PET-OMat-S (machine-learned potential) predicts that beta-brass (CuZn) has a formation energy of -0.09 eV/atom. When it is measured, the formation enthalpy is -23.9 kJ/mol.

rev-vdW-DF2 predicts that Na4H3F [Pm-3m] (-0.5% uniaxial strain along [110]) (remark: doubtful) has a hole mass (harmonic mean over directions) of 1.488 m_e.

PBE gives HfMn6Sn6 [P6/mmm] (-0.75% biaxial strain in the (0001) plane) a magnetic moment of 1.00 μB/atom.

PBEsol predicts that orthorhombic Cd3Mg3S5Se [Pmm2] has a shear modulus (Hill average) of 42.62 GPa, a Young's modulus (Hill average) of 108.3 GPa, a Poisson's ratio (Hill average) of 0.270, a longitudinal speed of sound in a polycrystal of 5.364 km/s and a transverse speed of sound in a polycrystal of 3.010 km/s.